| Formula | Space group | System | experiment | Functional | Remark | Result |
|---|---|---|---|---|---|---|
| antimony oxysulfide | - | two-dimensional structure, uniaxial strain of +2.4% in the sheet plane, transverse to the shortest primitive vector | - | PBEsol+D3 | - | ionisation energy 5.3 eV |
| monoclinic MgZrTa2O8 | Cm | - | - | PBE | - | mean atomic volume 13 A^3/atom |
| rutile cobalt(II) fluoride | - | biaxial ε∥ = -1.5%, (001) plane | unstrained CoF2 (P42/mnm): volume 11.68 Å³/atom (diffraction) | PBEsol | - | mean atomic volume 11 A^3/atom |
| GaAl2BAs4 | Cm | - | - | LDA | - | electron effective mass 0.23 m_e |
| layered hexagonal aluminum nitride | - | initial structure: P63/mmc | AlN (wurtzite, P63mc): static permittivity 9.14 (quoted from earlier experiment) | PBE | doubtful | static k value 29 |
| hexagonal TiMo3N4 | P-6m2 | biaxial ε∥ = +1.5%, (0001) plane | - | PBE | - | mean atomic volume 10 A^3/atom |
| half-Heusler yttrium palladium bismuthide | F-43m | +3% [110] uniaxial strain, lateral dimensions fixed | unstrained YPdBi (F-43m): band gap 0.1 eV (4.6 K, scanning tunnelling spectroscopy) | r2SCAN | - | calculated VBM–CBM gap 0.0 eV |
| Ge5SiN8 | F-43m | +3% biaxial strain in the (111) plane | - | PET-MAD-S 1.6 (machine-learned potential) | - | E_strained − E_unstrained 31.86 meV per atom; average in-plane stress (σxx + σyy)/2 (tensile > 0) 16.70 GPa |
| tetragonal Ca2FeVO6 | P4/mmm | - | - | PBE | - | mean atomic volume 11 A^3/atom |
| tetragonal NbZrGe2O8 | P-4m2 | - | - | MACE-MPA-0 (machine-learned potential) | - | lowest q = 0 optical phonon frequency ν_opt (minus sign if imaginary) -103.4 cm^-1 |
| hexagonal diamond silicon | - | biaxial ε∥ = +3%, (0001) plane | unstrained Si (4-layer polytype, P63/mmc): highest zone-centre phonon 516 cm⁻¹ (powder, Raman at room temperature) | LDA | without LO-TO splitting | highest phonon wavenumber at q = 0 (without LO–TO splitting) 501 cm^-1 |
| trigonal Y2NAs | P3m1 | - | - | PBEsol | - | hole effective mass (harmonic mean over directions) 1.326 m_e |
| monoclinic Sn2GeSiO8 | C2/m | - | - | PBE | - | E_form -1.8 eV per atom |
| InGa3Al2P6 | R3 | -0.5% uniaxial strain along [1-100] | - | PBEsol | - | average lateral strain 0.120 % |
| trigonal Cd3Be3SSe5 | P3m1 | - | - | WC | - | electron effective mass 0.15 m_e |
| α′-Ag3In | - | - | - | LDA | - | lowest q = 0 optical phonon frequency ν_opt (minus sign if imaginary) 106.7 cm^-1 |
| monoclinic ordered In0.25Ga0.75Se | Cm | biaxial ε∥ = +0.8%, (100) plane | - | r²SCAN+D3(BJ) | - | hole effective mass (harmonic mean over directions) 0.259 m_e; E_strained − E_unstrained 1.063 meV per atom; average in-plane stress (σxx + σyy)/2 (tensile > 0) 0.875 GPa |
| cubic lithium oxide | Fm-3m | biaxial ε∥ = +1.6%, (111) plane | unstrained Li2O (Fm-3m): volume 8.19 Å³/atom (diffraction) | MACE-MPA-0+D3(BJ) (machine-learned potential) | - | mean atomic volume 8 A^3/atom |
| B2 AuZn | Pm-3m | - | - | PBEsol | doubtful | relative energy E_rel (reference: P63/mmc structure) -100.6 meV per atom |
| rhombohedral Cd4ZnSe4Te | R3m | -1% [0001] uniaxial strain | - | MACE-MPA-0+D3(BJ) (machine-learned potential) | - | E_strained − E_unstrained 0.503 meV per atom; uniaxial stress σ (positive in tension) -0.554 GPa |
| tetragonal VMo4Si10 | I4/mmm | - | - | vdW-DF-cx | - | density of states within about 0.4 eV of the Fermi energy 0.201 states/eV per atom |
| monoclinic ordered In0.75Al0.25N | Pc | biaxial ε∥ = +1%, (001) plane | - | PBEsol+D3 | - | calculated lowest direct bandgap 0.403 eV |
| tetragonal Bi3Ta2N3O4 | I-4m2 | - | - | MACE-MPA-0 (machine-learned potential) | - | lowest q = 0 optical phonon frequency ν_opt (minus sign if imaginary) -182.2 cm^-1 |
| hexagonal ordered Na0.5Li0.5S | P63/mmc | - | - | RPBE | - | mean atomic volume 21 A^3/atom |
| monoclinic MnPd | C2/m | at a pressure of 3 GPa | - | PBEsol | - | a-axis length 4.555 Å; lattice parameter b 2.876 Å; unit-cell parameter c 4.413 Å; mass density 9.733 g/cm³; average nearest-neighbour interatomic distance 2.634 Å; minimum first-shell coordination distance d_min of Pd 2.634 Å |
| trigonal Hf2ZrC2N | P3m1 | +2.4% (0001) biaxial strain, out-of-plane dimension fixed | - | LDA | - | density of states within about 0.2 eV of the Fermi energy 0.180 states/eV per atom |
| trigonal Ta2AgCu3 | P3m1 | - | - | PBEsol | - | mean atomic volume 15 A^3/atom |
| orthorhombic ordered Ge1.5Si1.5N4 | Imm2 | +3% (001) biaxial strain, out-of-plane dimension fixed | - | HSE06@PBE | - | calculated lowest direct bandgap 3.261 eV |
| trigonal CSi2 | P-3m1 | +1.5% [11-20] uniaxial strain, lateral dimensions fixed | - | PBEsol | - | average nearest-neighbour interatomic distance 1.915 Å; minimum first-shell coordination distance d_min of C 1.899 Å; longest C bond length in the first coordination shell 1.957 Å |
| orthorhombic Mn2TaNbO7 | Cmc21 | - | - | r2SCAN | - | maximum local spin moment 4.580 Bohr magnetons |
| cubic KRbInNaCl6 | F-43m | lattice parameters set to KRbInCuCl6 values | - | r2SCAN | - | calculated VBM–CBM gap 4.1 eV |
| tetragonal AgCuIn2S4 | I-4 | - | - | PBE+D3 | - | mean atomic volume 23 A^3/atom |